Calculated properties

At the r2SCAN+rVV10 level, Ho3AsSeS (space group Imm2) shows a mean atomic volume of 22.3 Å3/atom.
At the r2SCANh level, MgWO4 (space group C2/m, no. 12) shows a mean atomic volume of 13.4 Å3/atom. In experiments on MgWO4 (P2/c), the volume is 10.98 Å³/atom (diffraction).